DFT results

At the PBE level, ScGaBN3 (P-3m1) shows a formation energy of -0.3 eV atom⁻¹.
At the rSCAN level, N2 Nb1 Ti1 (C2/m, #12) ([010] axis strained uniaxially by -0.75%) shows a N(E) within ~0.2 eV of E$_F$ of 0.413 states/eV per atom, a strain energy per atom of 0.789 meV atom⁻¹ and a uniaxial stress (tension positive) of -2.809 GPa.
According to PBEsol, ordered Hg$_{0.5}$Zn$_{0.5}$S$_{0.5}$Se$_{0.5}$ (R3m, #160) ([0001] axis strained uniaxially by -1.2%) has a minimum optical phonon frequency ω$_{min}$ at the Γ point (imaginary modes negative) of 30.57 cm^-1.
At the PBE level, cubic BaTiO3 (Pm-3m) (remark: doubtful) shows a reciprocal of the direction-averaged inverse hole effective mass of 1.186 m_e.
At the PBE+D3(BJ) level, Ta2WMoS8 (Pmm2) (+1.6% uniaxial strain along [100]) shows a longest Ta bond length in the first coordination shell of 2.460 angstrom and an avg. transverse strain ε$_T$ of -0.271 %.
According to PBEsol, ordered Hf$_{0.5}$Zr$_{0.5}$O$_2$ (P2$_1$, #4) has a smallest first-neighbour distance of oxygen of 2.034 angstrom and a longest O bond length in the first coordination shell of 2.242 angstrom.
According to PBE0@PBE, hafnium silicate (P$\bar{4}$2$_1$m, #113) (at p = 2.5 GPa) has a calculated VBM–CBM gap of 5.9 eV. In experiments on HfSiO4 (amorphous) at ambient pressure, the band gap is 6.0 eV.
At the PBEsol level, yttrium orthoferrite (Pm$\bar{3}$m, #221) shows a N(E) within ~0.2 eV of E$_F$ of 0.486 states/eV per atom, a spin polarization ratio near the Fermi energy of -67.59 % and a maximum local spin moment of 2.062 μB.
According to PBEsol, O9 Te2 V2 (Fdd2, #43) (biaxially strained by +3% in the (001) plane) has a unit-cell parameter a of 6.955 angstrom, a unit-cell edge length b of 28.84 angstrom, a unit-cell edge length c of 6.979 angstrom, a ρ of 4.755 g cm⁻³, a ⟨d$_{NN}$⟩ of 1.784 angstrom and a smallest first-neighbour distance of tellurium of 1.889 angstrom. Measurements on O9 Te2 V2 (Fdd2) find a = 6.794, b = 28.01, c = 7.218 Å (diffraction, on the paper's own axes).
According to PBE, niobium arsenide (I4$_1$md, #109) (+3% [100] uniaxial strain, lateral dimensions fixed) has a minimum optical phonon frequency ω$_{min}$ at the Γ point (imaginary modes negative) of 137.6 cm^-1.
At the optB88-vdW level, Bi1 Ga1 Se2 Te1 (Cm, #8) shows a mean atomic volume of 31 Å³/atom.
At the rev-vdW-DF2 level, Cd1 O2 Sn1 (P4/nmm, #129) shows a calculated minimum direct band gap of 1.315 eV.
According to PBE, β-cobalt (remark: doubtful) has a ρ of 9.544 g cm⁻³, a ⟨d$_{NN}$⟩ of 2.439 angstrom, a unit-cell parameter a of 3.449 angstrom and a mean distance d$_{avg}$ of the 12 nearest atoms from the Co site of 2.439 angstrom. As measured, Co (Fm-3m) has a density of 8.8 g/cm³ (fcc, 298 K) and a = 3.544 Å (fcc, high-temperature phase).
According to r²SCAN, ordered Sn$_{0.125}$Si$_{0.375}$Ge$_{0.5}$ (Pmm2, #25) has a longest Sn bond length in the first coordination shell of 2.614 angstrom.
At the PBE level, Re2 Zn1 (I4/mmm, #139) (remark: doubtful: it includes the strain energy of another functional's geometry) shows a formation energy of 0.1 eV atom⁻¹.
According to mBJ, Mn2HfTiO6 (R3) has a maximum local spin moment of 4.589 μB.
At the LDA level, Fe3 Ge8 Mn1 (C222, #21) ([010] axis strained uniaxially by +1%) shows a N(E) within ~0.4 eV of E$_F$ of 0.589 states/eV per atom, a spin polarization ratio near the Fermi energy of -19.85 %, a maximum local spin moment of 1.162 μB, a strain energy per atom of 1.045 meV atom⁻¹ and a uniaxial stress (tension positive) of 2.534 GPa.
At the PBEsol level, Pt1 Se2 Te4 Ti2 (P3m1, #156) (remark: doubtful: it includes the strain energy of another functional's geometry) shows a formation energy of -0.7 eV atom⁻¹.
At the PBEsol level, Cd1 Pb3 Se1 Te3 (Amm2, #38) shows a reciprocal of the direction-averaged inverse hole effective mass of 0.092 m_e.
At the r2SCAN+rVV10 level, TlCu4Se3 (P4/mmm) shows a N(E) within ~0.2 eV of E$_F$ of 0.369 states/eV per atom.
According to GFN1-xTB (tight binding), C3 Ge4 Sn1 (P3m1, #156) ((0001)-plane biaxial strain: +1.5%, cell clamped out of plane) has a N(E) within ~0.2 eV of E$_F$ of 0.136 states/eV per atom, a strain energy per atom of 5.181 meV atom⁻¹ and an average in-plane stress (tensile positive) of 3.322 GPa.
According to PBE, inverse Heusler Mn2CoSi (F-43m) (remark: doubtful) has a mean atomic volume of 11 Å³/atom.
According to MACE-MPA-0 (machine-learned potential), Hg2Sn2SeTe3 (P4/mmm) has a modulus of rigidity (Hill average) of 15.39 GPa, an E$_{Hill}$ of 40.82 GPa, an elastic stiffness coefficient c$_{11}$ of 63.03 GPa, an elastic stiffness coefficient c$_{12}$ of 35.67 GPa, an elastic stiffness coefficient c$_{13}$ of 24.11 GPa and an elastic stiffness coefficient c$_{33}$ of 59.61 GPa.
At the r²SCAN level, Al1 La2 O6 Sc1 (P4/mmm, #123) (at p = 4 GPa) shows a mean atomic volume of 12 Å³/atom.